compound & space group & system & functional & remark & result & expt. \\
\hline
rhombohedral Ga2 In2 S1 Te3 & R3m & (11$\bar{2}$0) facet, 8.3 Å thick & DFT-PBEsol & - & DOS within ~0.2 eV of E$_F$ 0.299 states/eV per atom & - \\
tetragonal Sc$_2$Pt$_9$Zn intermetallic & P4/mmm & neutral V$_\text{Pt}$ (site 2 of 4), 24-atom simulation cell & DFT-HSE06 & - & DOS within ~0.4 eV of E$_F$ 0.522 states/eV per atom & - \\
monoclinic As1 Cd2 Sb3 Sn2 & C2 & neutral Cd$_\text{As}$, vs. pure elements, 32 atoms/cell & DFT-PBEsol & - & energy of formation 1.12 eV & - \\
BaPd5Ga2 & Immm & - & SOGGA & - & DOS within ~0.2 eV of E$_F$ 0.304 states/eV per atom & - \\
tetragonal calcium ruthenium nickel germanide (Ca$_2$RuNiGe$_2$) & P$\bar{4}$m2 & Ir$_\text{Ru}$, sublattice concentration 1/4 & AM05 & doubtful: it includes the strain energy of another functional's geometry & ΔE$_{sub}$ -0.33 eV & - \\
CuSe2 & - & (10-10) film, about 10 Å thick & N12 & - & calculated band gap 0.00 eV & - \\
tetragonal lanthanum tin telluride (La$_8$Sn$_5$Te) & I$\bar{4}$ & neutral V$_\text{La}$ (site 1 of 2), 28-atom simulation cell & DFT-r2SCAN & - & DOS within ~0.4 eV of E$_F$ 0.604 states/eV per atom & - \\
CN & Pnnm & (010) surface, 10.6 Å film & DFT-r2SCAN & doubtful & WF 4.33 eV & - \\
triclinic zinc nitride (ZnN$_6$) & P1 & Ag$_\text{Zn}$, sublattice concentration 1/4 & DFT-PBEsol & doubtful: it relaxed to a cell whose proportions differ from the given one's by over 8% & total spin moment per cell 1 μB; largest local spin magnetic moment μ$_{spin}$ 0.288 μB & - \\
NbC & P-6m2 & - & DFT-r2SCAN & - & bulk elastic modulus 279 GPa & NbC (Fm-3m): bulk modulus 281 GPa (powder, synchrotron X-ray diffraction in a diamond anvil cell to 38 GPa) \\
HfNb2Si2 & P4/mbm & (100) surface, 10.2 Å film & DFT-PBEsol & - & γ$_{surf}$ 2.87 J/m2 & - \\
monoclinic TiAl$_6$ intermetallic & C2/m & (1 0 0) facet, 4.7 Å thick & DFT-PBEsol & - & WF 3.97 eV & - \\